First-principles data

| Compound | System | Theory | Result | experiment |
|---|---|---|---|---|
| WC-type niobium(III) nitride | - | DFT (PBEsol) | atomic volume 10.8 Å3/atom | volume 10.44 Å³/atom (diffraction) |
| BiSbS₃ | isolated sheet, ε_biax = +1.6% in plane | PET-OMat-S (machine-learned potential) | E_strained − E_unstrained 3.653 meV/atom; mean in-plane 2D stress (positive = tensile) 1.287 N/m | - |